Simulation summary

| Crystal | Symmetry | Case | Theory | Remark | Result | measured |
|---|---|---|---|---|---|---|
| K₃ZnF₆ | P-1, No. 2 | - | HSE03 | doubtful: a missing or small moment may come from starting with too little spin, or none | calculated E_gap 0.00 eV | - |
| ordered Si₀.₅Ge₀.₃₇₅Sn₀.₁₂₅ | Cm, No. 8 | - | MACE-MPA-0 (machine-learned potential) | - | formation energy 0.14 eV/atom | - |
| In2O3 | Pbcn | +3% biaxial strain in the (010) plane, other dimensions held | PET-OMat-S (machine-learned potential) | without LO-TO splitting | highest-frequency Γ mode without LO–TO splitting 526 cm-1 | In2O3 (Ia-3): highest zone-centre phonon 636 cm⁻¹ (at 10 K, by Raman spectroscopy, on a single crystal) |
| LaSc₅N₆ | P-3m1, No. 164 | - | r²SCAN | - | formation energy -1.98 eV/atom | - |
| MgSc2Hf | P4/mmm | - | HSE06 | - | electronic density of states near the Fermi level (within about 0.2 eV) 0.674 states/eV per atom; average band velocity magnitude at E_F 3.070 10⁵ m/s; Hill shear modulus 40.59 GPa; Hill-averaged Young's modulus 100.0 GPa; C11 136.7 GPa; C12 6.16 GPa | - |
| Ga₂B₃P₅ | Imm2, No. 44 | - | r²SCAN | without LO-TO splitting | highest-frequency Γ mode without LO–TO splitting 734 cm-1 | - |
| V₃MoSi₂ | Cmmm, No. 65 | - | GGA-PBEsol | - | bulk modulus B 210 GPa | - |
| Zn₂SnSiAs₄ | I-42m, No. 121 | ε_biax = +0.8% in the (001) plane | AK13 | - | calculated E_gap 0.71 eV | - |
| Cu₂ZnSiSe₂Te₂ | Fmm2, No. 42 | - | LDA | - | formation energy -0.24 eV/atom | - |
| MgLu₂GeO₆ | R3, No. 146 | ε_biax = -2.4% in the (0001) plane | revPBE0 | - | calculated E_gap 7.07 eV | - |
| 2H-TaSe₂ | P6₃/mmc, No. 194 | +1.6% [1-100] uniaxial strain | rev-vdW-DF2 | - | atomic volume 22.8 A^3/atom | unstrained TaSe2 (P63/mmc): volume 21.58 Å³/atom (diffraction) |
| IrNi₂Cu | P4/mmm, No. 123 | - | r²SCAN | - | atomic volume 11.7 A^3/atom | - |
| BiGaO₃ | Pcca, No. 54 | ε_biax = -0.75% in the (010) plane | HSE06 | - | calculated E_gap 3.14 eV | - |
| SiGe | P-4m2 | - | rSCAN | - | calculated E_gap 0.58 eV | Si0.5Ge0.5 (alloy, amorphous): optical gap 1.43 eV (film, hydrogenated a-Si,Ge:H, about 50 at.% Ge, magnetron sputtered, Tauc plot) |
| Mg₃MoP₄ | Pmn2₁, No. 31 | -0.5% [100] uniaxial strain | B1WC | - | calculated E_gap 1.45 eV | - |
| Fe₂CoGe | P4/mmm, No. 123 | ε_biax = +1% in the (100) plane | HISS | - | calculated E_gap 0.00 eV | - |
| NbTe2Br2 | P-1 | - | SevenNet-l3i5+D3(BJ) (machine-learned potential) | doubtful: it relaxed to a cell whose proportions differ from the given one's by over 8% | formation energy -0.72 eV/atom | - |
| HfCd | P4/nmm, No. 129 | - | HSE06 | - | electronic density of states near the Fermi level (within about 0.2 eV) 0.330 states/eV per atom | - |
| IrIn₆ | P4/mmm, No. 123 | 4 GPa | HSE06 | - | atomic volume 22.7 A^3/atom | - |
| HfZrSiP | R3m | on the lattice of HfZrAsP | HISS | - | electronic density of states near the Fermi level (within about 0.2 eV) 0.508 states/eV per atom; average band velocity magnitude at E_F 3.928 10⁵ m/s | - |
| MnFeB₂ | Imm2, No. 44 | - | GGA-PBEsol | - | bulk modulus B 291 GPa | - |
| CdSn₄S₅ | R-3m, No. 166 | - | MACE-MPA-0 (machine-learned potential) | without LO-TO splitting | highest-frequency Γ mode without LO–TO splitting 234 cm-1 | - |
| BaBO₃ | P1, No. 1 | - | HISS | - | calculated minimum vertical band gap 6.531 eV | - |
| Al2GaB2P5 | Cm | +1.5% uniaxial strain along [010] | LDA | - | calculated minimum vertical band gap 0.460 eV | - |